SmScO3 (Pnma) was studied in HSEsol (remark: 4f levels left out), where its calculated band gap Eg equals 6.26 eV. As measured, SmScO3 (Pnma) has a band gap of 5.55 eV (film, ellipsometry). Within QSGW, rock-salt CaO (Fm-3m) (on the r2SCAN structure) is found to have a calculated band gap Eg of 8.07 eV. Experiment gives it a band gap of 6.9 eV (rocksalt).